First-principles data

| formula | symmetry | case | method | result | observed |
|---|---|---|---|---|---|
| monoclinic Bi7O5F11 | #5 | - | rev-vdW-DF2 | calculated least direct gap 3.94 eV | band gap 4.05 eV (UV-vis diffuse reflectance) |
| fluorite CdF2 | - | at the r²SCAN equilibrium geometry | r2SCAN with spin-orbit coupling, by independent particles and with the shift to HSE06's gap, at long wavelengths | refractive index 1.59; birefringence 0.000 | refractive index 1.56 (C1 (fluorite), at 589 nm) |
| orthorhombic CsErZnTe3 | #63 | - | vdW-DF2 | lattice constant a 4.555 Å; lattice constant b 17.236 Å; lattice constant c 11.998 Å | a = 4.36, b = 16.706, c = 11.534 Å (153 K, diffraction, on the paper's own axes) |
| AlB2-type HfB2 | #191 | - | r2SCAN meta-GGA | energy of formation -1.07 eV per atom | formation enthalpy -329 kJ/mol, or -1.14 eV/atom (298 K) |
| rhombohedral YbFe2O4 | #166 | - | B3LYP | net moment 0.01 μB per atom | - |
| monoclinic Ba3Sr2Ti5O15 | #12 | - | B3LYP | electronic permittivity 5.41 | - |
| ScAlO3 perovskite | Pnma | - | GGA-PBE | isotropic shear modulus 115 GPa; isotropic Young's modulus 291 GPa; isotropic Poisson's ratio 0.262; elastic constant C11 419 GPa; elastic constant C12 144 GPa; elastic constant C13 125 GPa | shear modulus 140 GPa (perovskite, isotropic aggregate value) |
| C15 CePt2 | - | - | HSEsol | volume 19.0 Å³ per atom | - |